Calculated properties

With PBEsol, we obtain for MgP4 (P21/c) a Voigt–Reuss–Hill shear modulus of 37.32 GPa, an E_Hill of 93.37 GPa, a Poisson's ratio from the Hill-averaged bulk and shear moduli of 0.251, an isotropic aggregate VP of 6.634 km s⁻¹ and a speed of sound (shear waves, polycrystal) of 3.825 km s⁻¹. Calculations on Ga3NPSb (P3m1) with PET-OMat-S (machine-learned potential) yield a volume per atom of 20.3 Å3/atom. Experiment gives Mg0.25Zn0.75S (alloy, P63mc) a band gap of 3.95 eV (film, 300 K, optical transmission). Calculations on ordered Mg0.25Zn0.75S (No. 215) (-4.5% biaxial strain in (001), no Poisson relaxation) with evGW0@PBEsol yield a calculated smallest direct gap of 4.114 eV. Calculations on Ba4ZnIn (No. 123) (keeping the Sr4ZnIn lattice) with r2SCAN yield a D(E) averaged from about 0.2 eV below to about 0.2 eV above EF of 0.734 states/eV per atom, a free-carrier plasma energy averaged over all directions of 3.112 eV, an in-plane Drude plasma frequency of 3.645 eV, a free-carrier plasma energy in the c direction of 1.575 eV, a ρ × λ (directional average) of 24.72 10⁻¹⁶ Ω m² and a basal-plane resistivity scaling figure of merit (ρ0λ) of 18.18 10⁻¹⁶ Ω m².